compound  space group  system  theory  result  observed
hexagonal Pt2Si3  P63/mmc  -  DFT-r2SCAN  length of lattice vector a 3.909 Å; unit-cell edge length c 12.02 Å  Pt2Si3 (P63/mmc): a = 3.841, c = 11.924 Å (film, X-ray diffraction)
monoclinic CaMg2Al2N4  Cm  -  DFT-r2SCAN  length of lattice vector a 11.29 Å; lattice constant b 3.264 Å; unit-cell edge length c 8.027 Å; cell angle beta (conventional cell) 133.3 deg  -
Au6AgSn5  Pm  -  DFT-r2SCAN  length of lattice vector a 4.248 Å; lattice constant b 5.663 Å; unit-cell edge length c 11.39 Å  -
Fe5Co3Pd2  P4/mmm  -  DFT-PBEsol  length of lattice vector a 2.731 Å; unit-cell edge length c 15.96 Å; mass density 9.330 g/cc; mean nearest-neighbour (NN) spacing 2.482 Å; shortest interatomic distance d_min 2.396 Å  -
monoclinic HfAu5  C2/m  -  DFT-r2SCAN  length of lattice vector a 9.252 Å; lattice constant b 3.954 Å; unit-cell edge length c 6.179 Å  -
tetragonal ZrOTe  P4/nmm  -  HSE06+D3  length of lattice vector a 3.626 Å; unit-cell edge length c 9.029 Å; mass density 6.571 g/cc; mean nearest-neighbour (NN) spacing 2.465 Å; mean nearest-neighbour (NN) distance of tellurium for a coordination number of 12 3.352 Å  -
rhombohedral CaPdCuZn  R3m  La_Ca, site fraction 1/8  DFT-r2SCAN  length of lattice vector a 4.298 Å; unit-cell edge length c 14.64 Å; mean distance between the dopant and its 14 nearest neighbours 3.278 Å; relative change in volume per atom 0.204 %  -
monoclinic La3RuSn  P21/m  -  DFT-PBEsol  length of lattice vector a 5.927 Å; lattice constant b 7.235 Å; unit-cell edge length c 7.199 Å; mass density 7.485 g/cc; mean nearest-neighbour (NN) spacing 2.722 Å; cell angle beta (conventional cell) 113.8 deg  -
orthorhombic BaTi2HfO6  Pmn21  Y_Ba, site fraction 1/4  DFT-r2SCAN  length of lattice vector a 7.877 Å; lattice constant b 5.631 Å; unit-cell edge length c 5.424 Å; mean distance between the dopant and its 8 nearest neighbours 2.471 Å; relative change in volume per atom -2.027 %  -
C54 RuAl2  -  Ga_Ru, site fraction 1/8  DFT-r2SCAN  length of lattice vector a 4.685 Å; lattice constant b 8.024 Å; unit-cell edge length c 8.965 Å; mean distance between the dopant and its 10 nearest neighbours 2.696 Å; relative change in volume per atom 2.167 %  -
trigonal Ta5MoN6  P31m  C_N (next to 5 Ta), site fraction 1/18  DFT-r2SCAN  length of lattice vector a 5.205 Å; unit-cell edge length c 5.788 Å; mean distance between the dopant and its 5 nearest neighbours 2.134 Å; relative change in volume per atom 0.227 %  -
Ca2Au4Zn3Ga  C222  Ni substituting for Au (site 3 of 3), 1 in 12  DFT-r2SCAN  length of lattice vector a 6.330 Å; lattice constant b 6.245 Å; unit-cell edge length c 10.05 Å; mean distance between the dopant and its 5 nearest neighbours 2.345 Å; relative change in volume per atom -0.668 %  -
monoclinic Cs3Bi2  C2/c  Sn_Bi, dopant: Sn, 12.5%  DFT-r2SCAN  length of lattice vector a 10.23 Å; lattice constant b 10.48 Å; unit-cell edge length c 10.31 Å; average distance from the dopant site to its nearest neighbor 2.762 Å; relative change in volume per atom 0.483 %  -
Nb2CuC  P63/mmc  -  DFT-r2SCAN  length of lattice vector a 3.130 Å; unit-cell edge length c 13.17 Å  a = 3.153, c = 13.587 Å (powder, X-ray diffraction)
orthorhombic Ta2RhCo  Pmmm  -  DFT-PBEsol  length of lattice vector a 2.812 Å; lattice constant b 3.690 Å; unit-cell edge length c 5.612 Å; mass density 14.93 g/cc; mean nearest-neighbour (NN) spacing 2.700 Å; mean nearest-neighbour (NN) distance of tantalum for a coordination number of 12 2.744 Å  -
cooperite (platinous sulfide)  -  Ta_Pt, site fraction 1/16  DFT-r2SCAN  length of lattice vector a 3.501 Å; unit-cell edge length c 6.141 Å; mean distance between the dopant and its 4 nearest neighbours 2.459 Å; relative change in volume per atom 0.820 %  -